Simulation summary

Crystal; Symmetry; Method; Calculated bandgap energy [eV]; measured
K3V(O2)4; I-42m, no. 121; r²SCAN+rVV10; 1.46; -
Bi4O7; P2_1, no. 4; HSE06 hybrid DFT; 1.79; Bi4O7 (P-1): band gap 1.82 eV (powder, UV-vis diffuse reflectance)